C15 HfNi₂ [Fd-3m, no. 227] by DFT-LDA → DOS near E_F (about ±0.2 eV) 0.653 states/eV per atom
cubic aluminum nitride AlN [Fm-3m, no. 225], at p = 3 GPa by r²SCAN → CBM effective mass 0.40 m_e
cubic gold manganese silicide AuMnSi [F-43m, no. 216] by SevenNet-l3i5 (machine-learned potential) (remark: without LO-TO splitting) → highest optical phonon frequency at Γ 123 cm^-1
3C-SiC, (111)-plane biaxial strain: +1%, cell clamped out of plane by GGA-PBEsol → energy difference ΔE with respect to the unstrained lattice 3.760 meV per atom, mean biaxial stress (tension positive) 5.777 GPa
cubic intermetallic LiCaTl₂ [F-43m, no. 216] by PET-MAD-S 1.6 (machine-learned potential) → lowest q = 0 optical phonon frequency ν_opt (minus sign if imaginary) 74.16 cm^-1
tetragonal ordered Ti₀.₅Zr₀.₅O₂ [P-4m2, no. 115], at p = 3 GPa by GGA-PBEsol → lattice parameter along the a axis 3.467 Å, unit-cell parameter c 5.103 Å, density 5.498 g cm⁻³, ⟨d_NN⟩ 1.981 Å, average of the 4 shortest interatomic distances from the Ti site 1.952 Å [lab value: Ti0.5Zr0.5O2 (orthorhombic, Pbcn) at ambient pressure: density 5.15 g/cm³ (theoretical density from unit cell)]
BaSrTiRuO6 [P4mm], -1.5% biaxial strain in the (110) plane by GGA-PBE → average volume per atom 12.4 Å³/atom
trigonal intermetallic PdNi₆Cu₂Sn₃ [P-3m1, no. 164], -1.5% (0001) biaxial strain by r²SCAN+rVV10 → DOS near E_F (about ±0.4 eV) 0.519 states/eV per atom, energy difference ΔE with respect to the unstrained lattice 6.602 meV per atom, mean biaxial stress (tension positive) -5.564 GPa
rhombohedral scandium zirconium carbide ScZrC₂ [R-3m, no. 166] by SevenNet-0 (machine-learned potential) → G_Hill 119.1 GPa, Hill-averaged Young's modulus 299.4 GPa, elastic tensor component C11 364.7 GPa, elastic tensor component C12 125.8 GPa, elastic tensor component C13 133.4 GPa, elastic tensor component C33 333.8 GPa
BaSrZrTiO6 [Pmm2], -1.5% uniaxial strain along [001] by HSE → calculated E_gap 3.92 eV
hexagonal tantalum tin sulfide TaSnS₄ [P-6m2, no. 187] by rVV10 → lowest q = 0 optical phonon frequency ν_opt (minus sign if imaginary) -57.38 cm^-1
rhombohedral vanadium chromium silicide VCr₃Si₄ [R3, no. 146], +2.4% (0001) biaxial strain by PW91 → DOS near E_F (about ±0.2 eV) 0.984 states/eV per atom, energy difference ΔE with respect to the unstrained lattice 15.16 meV per atom, mean biaxial stress (tension positive) 8.003 GPa
tetragonal strontium titanium tin oxide Sr₂TiSnO₆ [P4/mmm, no. 123], at the lattice parameters of Ba₂TiSnO₆ by GGA-PBE → calculated E_gap 1.85 eV
NiAgCu2 [P2/m] by GGA-PBE → DOS near E_F (about ±0.2 eV) 0.536 states/eV per atom, mean magnitude of the group velocity on the Fermi surface 4.843 10⁵ m/s
trigonal B₂NP [P3m1, no. 156] by GGA-PBE → enthalpy of formation -0.25 eV/atom
cubic potassium molybdenum iodide K₃MoI₆ [Fm-3m, no. 225], at the lattice parameters of K₃MoBr₆ by GGA-PBE (remark: doubtful) → CBM effective mass 0.84 m_e
Li3Ho2GdPb3 [Imm2] by PBE+U → enthalpy of formation -0.46 eV/atom
tetragonal calcium tin oxide CaSnO₂ [P4mm, no. 99] by DFT-LDA → harmonic mean of the directional hole effective masses 1.175 m_e
tetragonal magnesium tin oxide MgSn₃O₄ [P4mm, no. 99] by rev-vdW-DF2 → average volume per atom 17.9 Å³/atom
indium phosphide InP by GGA-PBE (remark: without LO-TO splitting) → highest optical phonon frequency at Γ 284 cm^-1 [lab value: highest zone-centre phonon 302 cm⁻¹ (zinc blende, confocal micro-Raman)]
scheelite-type KO₄I by r²SCAN → average volume per atom 17.1 Å³/atom [lab value: volume 17.49 Å³/atom (diffraction)]
Be5Pd [F-43m], +1% biaxial strain in the (110) plane by PET-OMat-S (machine-learned potential) → average volume per atom 9.1 Å³/atom
paraelectric LiTaO₃ by GGA-PBEsol → enthalpy of formation -2.75 eV/atom [lab value: LiTaO3 (hexagonal, R3c): formation enthalpy -1419.2 kJ/mol (298 K)]
BiVTe4 [P-6m2], on the lattice of BiTaTe4 by r²SCAN → net spin moment 0.19 μB/atom